Highest zone-center phonon (calculated without LO-TO splitting): theory against experiment

CuAlO2 (R-3m): calculated: SevenNet-0 (machine-learned potential) 633.6 cm⁻¹; MACE-MPA-0 (machine-learned potential) 588 cm⁻¹; DFT (PBEsol) 607.8 cm⁻¹ | expt.: 767 cm⁻¹ (delafossite, powder, Raman spectroscopy); 773 cm⁻¹ (delafossite 3R, powder, 300 K, Raman spectroscopy)
phenanthrene (C14H10): calculated: PET-OMat-S+D3(BJ) (machine-learned potential) 3143 cm⁻¹; HSE06+D3(BJ) 3241 cm⁻¹; rVV10 3129 cm⁻¹; r2SCAN+D3(BJ) 3213 cm⁻¹ | expt.: 3088 cm⁻¹ (295 K, Raman scattering)
CuSO4 (Pnma): calculated: DFT (r2SCAN) 1194 cm⁻¹ | expt.: 1195 cm⁻¹ (powder, Raman)
CeB6 (Pm-3m): calculated: DFT (r2SCAN) 1300 cm⁻¹; DFT (PBEsol) 1343 cm⁻¹; DFT (PBE) 1298 cm⁻¹; MACE-MPA-0 (machine-learned potential) 1317 cm⁻¹; SevenNet-l3i5 (machine-learned potential) 1365 cm⁻¹ | expt.: 1271 cm⁻¹ (single crystal, 300 K, Raman scattering)
pseudobrookite MgTi2O5: calculated: SevenNet-l3i5 (machine-learned potential) 752.3 cm⁻¹; DFT (PBEsol) 775.9 cm⁻¹; rigid-ion Morse (force field) 857.2 cm⁻¹; DFT (r2SCAN) 790.2 cm⁻¹ | expt.: 784 cm⁻¹ (at room temperature, by Raman spectroscopy, on a powder)
O3-LiCoO2: calculated: r2SCAN+rVV10 613 cm⁻¹; PBE0 633 cm⁻¹; DFT (PBE) 569 cm⁻¹; hybrid DFT (HSE06) 632 cm⁻¹; DFT-LDA 604 cm⁻¹ | expt.: 595 cm⁻¹ (rhombohedral layered, Raman spectroscopy)
rock-salt RbF (Fm-3m): calculated: hybrid DFT (HSE06) 140 cm⁻¹; DFT-LDA 172 cm⁻¹; PBE0 140 cm⁻¹; DFT (r2SCAN) 157.7 cm⁻¹; DFT (PBE) 134.4 cm⁻¹ | expt.: 156 cm⁻¹ (far-infrared reflection)
2H-WS2 (P63/mmc): calculated: PET-MAD-S 1.6+D3(BJ) (machine-learned potential) 424.9 cm⁻¹; DFT-LDA 441.9 cm⁻¹; rev-vdW-DF2 430.5 cm⁻¹; GFN1-xTB (tight binding) 449.7 cm⁻¹; BEEF-vdW 425.6 cm⁻¹ | expt.: 438 cm⁻¹ (at 300 K, by infrared reflectance, on a pressed pellet); 438.3 cm⁻¹ (powder, 300 K, infrared reflectance)
α-Na3AlF6: calculated: r2SCAN+rVV10 633 cm⁻¹; DFT (r2SCAN) 627 cm⁻¹ | expt.: 608 cm⁻¹ (powder, 295 K, ATR infrared)
scheelite GdVO4: calculated: hybrid DFT (HSE06) 876.5 cm⁻¹; HSEsol 889.4 cm⁻¹; SevenNet-0 (machine-learned potential) 775.8 cm⁻¹; DFT (r2SCAN) 847 cm⁻¹; DFT (PBEsol) 830.1 cm⁻¹ | expt.: 830 cm⁻¹ (Raman)
Cs2MnP2Se6 (P21/c): calculated: r2SCAN+rVV10 479 cm⁻¹ | expt.: 481 cm⁻¹ (powder, far-infrared absorption in a CsI pellet)
α-Al2O3 (R-3c): calculated: PBE0 762 cm⁻¹; DFT (PBE) 719.5 cm⁻¹; rigid-ion Morse (force field) 925.8 cm⁻¹; DFT-LDA 754.1 cm⁻¹; DFT (PBEsol) 734.2 cm⁻¹ | expt.: 751 cm⁻¹ (corundum, ceramic, Raman backscattering)